Compound; Symmetry; Case; measured; Theory; Remark; Result
ordered Cu2SiTe2.5Se0.5; P1; -; -; HSE06; -; heat of formation -0.22 eV per atom
Y2ScZn; P4mm; -; -; PBEsol; -; N(E) within ~0.4 eV of EF 1.251 states/eV per atom
Ba2AuN; R3m; -; -; SevenNet-l3i5 (machine-learned potential); -; heat of formation -0.57 eV per atom
Li2SnS3; C2/c; neutral S interstitial, 24-atom cell; undoped Li2SnS3 (C2/c): band gap 2.38 eV; HSE06; -; "computed max. energy gap near EF 1.883 eV; computed gap between the highest occupied and lowest unoccupied levels 1.883 eV"
ordered Hf0.5Ti1.5Pd; P4mm; (1 1 0) facet, 8.8 Å thick film; -; HSE06; -; N(E) within ~0.2 eV of EF 0.656 states/eV per atom
Cu2CdO4; Fd-3m; -; -; r2SCAN; doubtful; heat of formation -0.67 eV per atom
RbLi2F3; Immm; (1 0 0) facet, 3.8 Å thick film; -; HSE06; -; computed Eg (direct) 7.457 eV
Mg2Ni3In3; P63/mcm; Si substituting for In, 1 in 12; -; PET-OMat-S (machine-learned potential); -; substitution energy -0.43 eV
Ca2AgZn3Sn4; P-4m2; neutral Sn vacancy (VSn) (site 1 of 3), vs. pure elements, 30 atoms/cell; -; HSE06; doubtful: it includes the strain energy of another functional's geometry; E_f 0.43 eV
NiAgAl2; P4/mmm; -; -; MACE-MPA-0 (machine-learned potential); -; "Hill shear modulus 36.91 GPa; isotropic Young's modulus in the Voigt–Reuss–Hill (VRH) scheme 99.50 GPa; C11 163.9 GPa; C12 89.80 GPa; C13 96.19 GPa; C33 111.6 GPa"
BeCd3S4; I-42m; (100) surface, 11.2 Å film; -; r2SCAN; -; IP 6.38 eV
FrAuI2Cl; I4/mmm; (1 0 0) facet, 16.2 Å thick film; -; r2SCAN; -; computed Eg (direct) 1.105 eV
KZrO3; C2/m; -; -; AM05; -; computed band gap Eg 3.21 eV
YCu4Zn2; I4/mmm; (101) surface, 3.9 Å film; -; r2SCAN+SOC; -; N(E) within ~0.2 eV of EF 0.550 states/eV per atom
Ti3MoC3N; R3m; F-for-C substitution (FC) (site 1 of 3), 1-in-12 replacement; -; PBEsol; -; substitution energy -2.38 eV
TiV3C2P2; P3m1; S substituting for P (next to 3 Ti and 3 V), 1 in 8; -; PBEsol; -; N(E) within ~0.4 eV of EF 0.413 states/eV per atom
BaSrCrO4; P2_1/m; (0 1 0) facet, 8.7 Å thick film; -; HISS; -; computed band gap Eg 3.96 eV
ordered Mg0.75Hg0.25Te0.5Se0.5; Cmm2; -; -; PBEsol; -; average electron effective mass 0.12 m0
Au8Ag3In2; Cmmm; -; -; TM; doubtful: it includes the strain energy of another functional's geometry; heat of formation 0.02 eV per atom
BaAg5Zn2; Immm; (0 1 0) facet, 11.4 Å thick film; -; r2SCAN; -; surface energy σ 0.78 J m-2
ScNi4Au; F-43m; neutral Au vacancy (VAu), 24-atom supercell; -; HSE06; -; N(E) within ~0.4 eV of EF 0.549 states/eV per atom
ordered W0.25Mo0.75P1.5As0.5; Cm; neutral As antisite on the Mo site (AsMo) (site 3 of 3), vs. pure elements, 36 atoms/cell; -; r2SCAN-L; doubtful: it includes the strain energy of another functional's geometry; E_f 3.99 eV
NbPtSi; Pnma; -; -; OFR2; -; N(E) within ~0.4 eV of EF 0.560 states/eV per atom
Ru2O5; C2/m; neutral Ru vacancy (VRu), 28-atom supercell; -; r2SCAN+D3(BJ)-ATM; -; N(E) within ~0.4 eV of EF 0.512 states/eV per atom